Compound; Symmetry; System; Theory; Volume per atom [A^3/atom]; measured
NO2; Im-3; at 1 GPa; PET-MAD-S 1.6+D3(BJ) (machine-learned potential); 11.9; NO2 (Im-3) at ambient pressure: volume = 12.94 Å³/atom (100 K, diffraction)
YTi2Ir2; Fmmm; -; PBEsol; 18.8; -
RbYSTe; R3m; -; r2SCAN; 32.1; -
CsInS2; I-4m2; -; WC; 28.7; -
CaLaRh2; Fm-3m; -; r2SCAN; 21.2; -
Cu3Ir4Ge2; P-3m1; -; HISS; 13.0; -
ordered TiPtSn0.5Si0.5; R3m; -; PBEsol; 18.0; -
SrPtSi3; I4mm; -; PET-OMAD-S (machine-learned potential); 18.2; -
TiTaSi; P4/nmm; -; PET-OMAD-S (machine-learned potential); 16.3; -
NbIr2Al; Fm-3m; -; HSE06; 15.1; -
ordered In0.75Al0.25P; Pm; -; revPBE0; 24.5; -
YZr2Rh; P4mm; -; r2SCAN; 22.3; -